HISS+SOC gives WMo2AlN4 (P3m1, #156) a calculated Eg of 0.00 eV.

M05 predicts that Sr2CaO3 (P-3m1) has a calculated Eg of 6.12 eV.

PBE0-1/3 gives tetragonal SiS2 (I-42d) a calculated Eg of 5.51 eV.

DSH gives Cd2MnI2Cl4 (C2/m, #12) a calculated Eg of 4.73 eV.

LDA predicts that Sc2CS (R3m, #160) (ε_biax = -1% in the (0001) plane) (remark: doubtful: the gap is so narrow that the bands may be crossed or inverted) has a calculated Eg of 0.07 eV.

In the lab, BaZrO3 (cubic perovskite, Pm-3m) shows a band gap of 4.74 eV (UV-visible transmittance). DD-RSH-CAM predicts that BaZrO3 (I4/mcm, #140) has a calculated Eg of 5.95 eV.

HSE06 predicts that KRbMg3GeP4 (P2) has a calculated Eg of 1.64 eV.

evGW@r2SCAN gives Ga2Sb2TeS3Se2 (P1) (on the lattice of Ga2Al2TeS3Se2) a calculated Eg of 0.88 eV.

PBEsol gives Cu2HgSiSe4 (I-42m) (-4.5% biaxial strain in the (001) plane, other dimensions held) a calculated Eg of 0.32 eV.

r²SCAN gives NbCdGa2 (P4/mmm, #123) (lattice parameters set to HfCdGa2 values) a calculated Eg of 0.00 eV.

HSE06 gives ordered Sn0.5Ge0.5S2 (I-4, #82) (ε_biax = +4.5% in the (100) plane) a calculated Eg of 3.20 eV.

SCAN predicts that HfRhNiZn (I-4m2) has a calculated Eg of 0.00 eV.

HSE06 predicts that SrMg5As4 (P-3m1, #164) has a calculated Eg of 1.66 eV.

HSE06 gives rock-salt BaTe a calculated Eg of 2.35 eV.

HSE06 predicts that SrCa3Ge4 (Cm) (+1% uniaxial strain along [100]) has a calculated Eg of 0.00 eV.

HISS+SOC gives Ni3Pb (I4/mmm, #139) a calculated Eg of 0.00 eV.

PBE0-1/3 predicts that ordered Ga0.5Al0.5P0.5Sb0.5 (P-4m2, #115) has a calculated Eg of 2.11 eV.

HSE06 predicts that Ag2Te2Se (C2/m, #12) (+1.2% [100]/[010] shear strain) has a calculated Eg of 0.00 eV.

r2SCAN+SOC predicts that Zr2SnPtSe8 (P3m1, #156) has a calculated Eg of 0.24 eV.

LDA predicts that CaTl2I4 (C2/m, #12) (at p = 3 GPa) has a calculated Eg of 2.21 eV.

r²SCAN predicts that Y2Rh3Zn (R-3m) has a calculated Eg of 0.00 eV.

AM05 predicts that TlScF6 (R-3, #148) has a calculated Eg of 3.95 eV.

DD-r2SCANH predicts that NaCaSeCl (R3m, #160) (lattice parameters set to NaSrSeCl values) has a calculated Eg of 4.72 eV.

HSE06 gives TaNb2Mo5 (I4/mmm, #139) (ε_biax = -1% in the (001) plane) a calculated Eg of 0.00 eV.